Calculated properties

Calculations on BaPd3Au2 in P6/mmm with DFT (r2SCAN) yield a ΔHf of -0.5 eV per atom.
With r2SCAN0, we obtain for NaHoF4 in I4/mcm, no. 140 a ΔHf of -4.1 eV per atom. Experimentally, NaHoF4 (alloy, P-6) has a formation enthalpy of -2308 kJ/mol, or -3.987 eV/atom (298 K, oxide melt solution calorimetry).
Calculations on NaLuMg6S8 in Immm, no. 71 with hybrid DFT (HSE06) yield a ΔHf of -1.7 eV per atom.
Calculations on La3Pd3Se4 in I-43d, no. 220 with DFT (r2SCAN) yield a ΔHf of -1.5 eV per atom.